compound  symmetry  case  method  remark  result  expt.
ZrSn2S4Se2  Cm, #8  -  HSE06+D3  -  shortest distance from Se to its first shell of neighbours 2.641 Å; longest distance from Se to its first shell of neighbours 2.798 Å  -
Ba2HgBi2  Ibam  -  r2SCAN meta-GGA  -  volume 40.3 Å³ per atom  -
Co3PtNi2  P3m1, #156  -  DFT (PBEsol)  -  magnetic moment 1.09 μB per atom  -
LaYAl2O6  Imm2, #44  3 GPa  r2SCAN meta-GGA  -  electron effective mass 0.75 electron masses  -
NbRu4Al3  Cmmm, #65  -  PET-MAD-S 1.6 (machine-learned potential)  -  volume 14.0 Å³ per atom  -
Zn4As3P5  P1  -  revM06  -  calculated band gap 3.32 eV  -
Pr2Zr2O5S2  I4/mmm, #139  -  PET-OMat-S (machine-learned potential)  -  volume 17.9 Å³ per atom  -
SrAuBi  P-6m2, #187  -  HSE06 hybrid DFT  -  calculated band gap 0.00 eV  -
C14H14Cl2N2OZn  P-1  at 3 GPa  DFT-LDA  doubtful  hole mass (harmonic mean over directions) 1.802 m_e  -
C26H10F4S4  P21/c, #14  1 GPa  HSE06+D3(BJ)  without LO-TO splitting  highest zone-center phonon 3271 cm⁻¹  -
RbOsBr6  R-3m, #166  1 GPa  DFT (PBEsol)  doubtful: two programs disagree under PBEsol  magnetic moment 0.36 μB per atom  -
SeO2  Pmc21, #26  -  rev-vdW-DF2  doubtful: it relaxed to a cell whose proportions differ from the given one's by over 8%  volume 14.2 Å³ per atom  SeO2 (P42/mbc): volume 14.65 Å³/atom (173 K, diffraction)
K2ThCu2S4  C2/m, #12  -  r²SCANh  -  calculated smallest direct gap 2.043 eV  band gap 2.17 eV (optical measurement)
C2N4O4S3  C2/c  at 3 GPa  r²SCAN+D3(BJ)  -  hole mass (harmonic mean over directions) 2.087 m_e  -
FeCu12In3  P4/mmm, #123  constrained to the FePt12In3 lattice  HSE06 hybrid DFT  -  density of states within about 0.4 eV of the Fermi level 0.294 states/eV per atom; spin polarisation near the Fermi level -7.30 %; largest spin moment on one atom 3.212 μB  -
Sr8Ir4Fe3Co  R3m  on the lattice of Sr8Ir4CoPt3  DFT (PBEsol)  -  mean distance to the nearest neighbour 2.816 Å; mean distance from the Fe site to its 3 nearest neighbours 2.492 Å  -
CrAu5  Cmmm  -2.4% uniaxial strain along [010]  PET-OMat-S (machine-learned potential)  -  energy relative to the unstrained cell 1.384 meV/atom; uniaxial stress, positive in tension -1.001 GPa  -
Y2Ru3Au  R-3m  -  r2SCAN meta-GGA  -  volume 18.3 Å³ per atom  -
SrCoZnGa2  P4/mmm  -  HSE03  -  density of states within about 0.2 eV of the Fermi level 0.590 states/eV per atom  -
C4H10Se  P1, #1  +1.5% (010) biaxial strain  HSE06+D3  -  electron effective mass 1.04 electron masses  -
AgFeO2  P63/mmc, #194  FM configuration  r²SCAN-L  -  largest spin moment on one atom 0.986 μB  -
AgInGa5  P4/mmm, #123  +2.4% biaxial (110) strain at constant perpendicular cell length  HSEsol+SOC  -  density of states within about 0.2 eV of the Fermi level 0.252 states/eV per atom; mean in-plane stress, positive in tension 2.366 GPa  -
Cs3AlF6  I4/m  -  HSE06 hybrid DFT  -  calculated smallest direct gap 8.466 eV  -
FeSnPb2O6  R-3, #148  R-3 atomic arrangement with 0% mixed pairs  rVV10  doubtful  energy relative to the R3 order 4.250 meV/atom  -
1T-NbSe2  P-3m1, #164  -  LAK  doubtful: it includes the strain energy of another functional's geometry  energy relative to the trigonal prismatic (2H) structure 40.38 meV/atom  -
Mg4Zn3CdS8  C2, #5  -  DFT-LDA  -  electron effective mass 0.20 electron masses  -
RuPt6Ni  P4/mmm  -  DFT (PBEsol)  -  lattice constant a 3.859 Å; lattice constant c 7.663 Å; density 19.36 g/cm³; mean distance to the nearest neighbour 2.714 Å  -
Ca4P2HBr  R-3m, #166  -  DFT (PBEsol)  without LO-TO splitting  highest zone-center phonon 676 cm⁻¹  -
GeSi3O8  P2/m  -  GLLB-SC  -  calculated band gap 6.37 eV  -
Sc4Pt2PdCu  R-3m, #166  -  PET-OMat-S (machine-learned potential)  -  elastic constant C44 34.29 GPa; Poisson's ratio (Hill average) 0.349; longitudinal speed of sound in a polycrystal 4.424 km/s; transverse speed of sound in a polycrystal 2.128 km/s; elastic Debye temperature 272.6 K  -
BaPd2Ga  R-3m, #166  -1% (0001) biaxial strain  r2SCAN meta-GGA  -  density of states within about 0.2 eV of the Fermi level 0.453 states/eV per atom; mean Fermi velocity 5.351 10⁵ m/s; energy relative to the unstrained cell 2.244 meV/atom; mean in-plane stress, positive in tension -1.324 GPa  -
Ba2MnSeO6  P4/mmm, #123  -  MACE-MPA-0 (machine-learned potential)  not the ground state; without LO-TO splitting  highest zone-center phonon 496 cm⁻¹  -